DFT results

Within PBEsol, ZrTi3Si8 (C222) (+2% uniaxial strain along [100]) is found to have a cell volume per atom of 14.7 Å³ per atom.
hafnium monosilicide (#65) was studied in PBE, where its cell volume per atom equals 17.8 Å³ per atom. Experimentally, HfSi (Pnma) has a volume of 16.97 Å³/atom (diffraction).